Computed values

HSE06 predicts that O8 Pb5 Zn3 (space group No. 99) has a computed direct band gap of 1.749 eV. PBE predicts that willemite-II Si₃N₄ (space group No. 220) (remark: doubtful: it includes the strain energy of another functional's geometry) has an energy per atom referenced to the P31c structure of 97.10 meV/atom. EAM (force field) predicts that Al3 Co4 Ti1 (space group No. 229) has a volume of 13.5 A^3/atom. PBE predicts that Fe1 Mn1 W2 (space group No. 123) has a mass density of 14.62 g/cm³, a mean nearest-neighbour distance of 2.602 angstrom, a cell parameter a of 2.987 angstrom, a cell length c of 6.090 angstrom and an average W-site bond length (8 nearest neighbors) of 2.604 angstrom. In experiments on LiBr (Fm-3m), the volume is 20.81 Å³/atom (diffraction). PBE gives rock-salt LiBr (space group No. 225) a volume of 21.1 A^3/atom. LDA predicts that Ga2 N1 P1 (space group No. 115) has a lowest optical-branch frequency at the BZ center (negative for an imaginary mode) of 129.4 cm-1. PBE predicts that Ge1 Pd2 Si1 (space group No. 123) has an elastic Debye temperature θ_D of 218.6 K. GW (G₀W₀@PBE) gives Li6PBi (space group P-6m2) (+1.5% biaxial strain in the (0001) plane) a computed energy gap of 0.93 eV. PBEsol predicts that Al1 O3 Y1 (space group No. 156) has an electron band mass of 0.38 m_e. PBEsol predicts that Al1 As2 Ga2 P1 (space group No. 119) (under uniaxial strain of +0.75% in the [100] direction) has a volume of 22.0 A^3/atom. In experiments on ScN (Fm-3m), the bulk modulus is 221 GPa (powder, synchrotron XRD in a diamond anvil cell to 53.9 GPa). PBE predicts that h-ScN (space group No. 194) (starting prototype: wurtzite) has a bulk elastic modulus of 161 GPa. MACE-MPA-0 (machine-learned potential) gives LaLuAl2O6 (space group I-42m) a lowest optical-branch frequency at the BZ center (negative for an imaginary mode) of -155.5 cm-1. Experiment gives SiC (P63mc) a volume of 10.36 Å³/atom (6-layer polytype, diffraction). non-SCC DFTB (tight binding) gives 6H-SiC (space group P63mc) a volume of 10.5 A^3/atom. PBEsol gives a two-dimensional (2D) nanosheet of Hf2 S8 Sn1 Ti1 (+1% in-plane uniaxial strain perpendicular to the shortest lattice vector) an energy relative to the unstrained structure of 0.711 meV/atom and a uniaxial stress as force per unit width (positive for tension) of 0.686 N/m. PBE+D3(BJ) predicts that Al1 B2 N3 (space group No. 8) has a cell parameter a of 13.19 angstrom, a cell parameter along the b axis of 2.640 angstrom, a cell length c of 7.636 angstrom, a mass density of 2.696 g/cm³, a mean nearest-neighbour distance of 1.551 angstrom and an interaxial angle β in the conventional cell of 122.9 °. HSE06@PBE gives a sheet of W3Se5S (+1% biaxial strain in its plane) a computed energy gap of 2.13 eV. PBEsol predicts that Cl3 Cs1 Pb1 (space group No. 221) (in the CsPbBr₃ lattice) has a computed direct band gap of 2.469 eV. GFN1-xTB (tight binding) gives C3 Ge5 Si8 (space group No. 6) a lowest optical-branch frequency at the BZ center (negative for an imaginary mode) of -716.4 cm-1. PBE gives MoSnPt2S8 (space group C2/m) a volume of 22.2 A^3/atom. MACE-MPA-0+D3(BJ) (machine-learned potential) predicts that Hf3ZrO8 (space group Pmm2) (at 6 GPa) has a volume of 10.8 A^3/atom. PBE+D3(BJ) predicts that 1T-HfS₂ (space group No. 164) (applied [11̄00]–[112̄0] shear of +1.12%) has a lowest optical-branch frequency at the BZ center (negative for an imaginary mode) of 150.6 cm-1. MS2 predicts that Ba2 Cu1 Te3 (space group No. 174) has a density of states at the Fermi level of 1.352 states/eV per atom. PBE predicts that N3 Nb1 Ta2 (space group No. 187) (under uniaxial strain of -0.8% in the [11̄00] direction) (remark: doubtful) has a mean density of states in a window of roughly ±0.2 eV centred on E_F of 0.051 states/eV per atom. PBEsol predicts that C3 Ge1 Si4 (space group No. 8) (under uniaxial strain of -2% in the [001] direction) has a cell parameter a of 11.03 angstrom, a cell parameter along the b axis of 3.192 angstrom, a cell length c of 5.681 angstrom, a mass density of 3.722 g/cm³, a mean nearest-neighbour distance of 1.944 angstrom and a shortest bond length from Si to its first coordination sphere of 1.860 angstrom. HSE06@PBE gives Al1 B3 N4 (space group No. 215) (+4.5% strain along the [111] axis, no transverse cell relaxation) a computed direct band gap of 4.872 eV. PBE predicts that L12 NiPt₃ (ε_biax = -3.6% in the (110) plane) (remark: doubtful) has a relative change in the (110) interplanar spacing of 5.410 %. In the lab, unstrained Ag2 O3 (Fdd2) shows a volume of 12.36 Å³/atom (diffraction). PBEsol gives Ag2 O3 (space group No. 43) (under uniaxial strain of -0.5% in the [001] direction) a volume of 12.3 A^3/atom. PBE gives Au3 Rb1 S2 (space group No. 12) an electron band mass of 0.37 m_e. PBE+U gives Hg2MnF4 (space group Pbam) a volume of 17.7 A^3/atom. PBEsol gives Cu1 In2 Pd3 (space group No. 187) (under 12 GPa) a mean density of states in a window of roughly ±0.2 eV centred on E_F of 0.327 states/eV per atom. PBE gives Ni1 S2 Zn1 (space group No. 12) a computed energy gap of 0.00 eV. PBE+D3(BJ) gives LiBiO2 (space group P4mm) (+4.5% biaxial strain in the (100) plane) a static k value of 19.2.